Calculated properties

crystal & symmetry & method & result & measured \\
\hline
intermetallic Cu2In3 & P-3m1, No. 164 & DFT-r2SCAN & formation energy per atom 0.0 eV per atom & - \\
(11-20)-oriented intermetallic LaPdCd surface & P-62m, No. 189 & DFT-r2SCAN & surface energy 1.0 J m-2 & - \\
potassium vanadium oxide (KVO3) & Pbcm, No. 57 & r2SCAN+U & theoretical Eg 3.5 eV & band gap = 3.1 eV (powder, 295 K, diffuse reflectance) \\
SrPtGe & Pnma & DFT-r2SCAN & hardening of the highest Raman-active phonon for 1% linear compression 10.6 1/cm & - \\